Calculated properties

* Zr2CoNaF11 (C2/m, No. 12): DFT-PBE magnetic moment 0.2 μB/atom
* Mo6WC7 (P-6m2, No. 187), under 4 GPa pressure: DFT-PBE density of states within about 0.4 eV of the Fermi level 0.218 states/eV per atom
* W2MoS9 (Cmmm): PET-OMAD-S (machine-learned potential) volume 27 Å³/atom
* Ca3AsF3 (Pm-3m, No. 221): DFT (LDA) formation energy -2.7 eV/atom
* NbW2RuO8 (Cmmm, No. 65), +1.5% strain applied along the [001] axis: DFT-PBEsol lattice constant a 6.828 Å, lattice constant b 6.878 Å, lattice constant c 5.665 Å, density 8.610 g/cm³, mean distance to the nearest neighbour 1.974 Å, shortest distance from O to its first shell of neighbours 1.941 Å
* ScPO4 (I-4), +0.8% biaxial strain in the (001) plane: DFT (r2SCAN) (remark: doubtful) hole mass (harmonic mean over directions) 2.101 m_e
* wurtzite GaN: DFT-PBE volume 12 Å³/atom [experimental value: volume 11.52 Å³/atom (diffraction)]
* VTaO4 (Pmn21, No. 31), keeping the TaNbO4 lattice: HSEsol magnetic moment 0.3 μB/atom
* tetragonal RuSrO3 (I4/mcm, No. 140), under 5 GPa pressure: DFT-PBE (remark: doubtful: the run may have ended in a false, metastable or unconverged electronic or spin state) magnetic moment 0.0 μB/atom [experimental value: RuSrO3 (orthorhombic perovskite, Pnma) at ambient pressure: saturation moment per atom 0.28 μB]
* ZnNaP (P4/nmm, No. 129), -3% strain applied along the [001] axis: DFT-PBEsol (remark: without LO-TO splitting) highest zone-center phonon 304 cm-1
* PtNi3Pd2Si2 (Pm): SevenNet-l3i5 (machine-learned potential) lowest optical phonon at the zone centre (negative if imaginary) 89.79 cm⁻¹
* NiBaSTe (Pmm2, No. 25): DFT-PBE (remark: doubtful: the average over energy may be far from the value at the Fermi level itself, and can even change the other way) density of states within about 0.2 eV of the Fermi level 0.595 states/eV per atom
* CrSe2O6 (P21/c, No. 14): PET-OMat-S (machine-learned potential) (remark: without LO-TO splitting) highest zone-center phonon 964 cm-1
* ThGeSe (I4/mmm, No. 139), -1.2% strain applied along the [100] axis: DFT (r2SCAN) lattice constant c 17.70 Å, density 8.806 g/cm³, mean distance to the nearest neighbour 2.971 Å, shortest distance from Th to its first shell of neighbours 3.027 Å, longest distance from Th to its first shell of neighbours 3.171 Å, mean transverse strain 0.328 % [experimental value: unstrained ThGeSe (P4/nmm): density 8.75 g/cm³ (experimental density)]
* Ga8P5N2Sb (R3m, No. 160): DFT-PBEsol theoretical band gap 0.0 eV
* NbTiO4 (P-4m2, No. 115), under 1.5 GPa pressure: PW91 density of states within about 0.2 eV of the Fermi level 0.693 states/eV per atom, spin polarisation near the Fermi level 86.56 %, largest spin moment on one atom 0.466 μB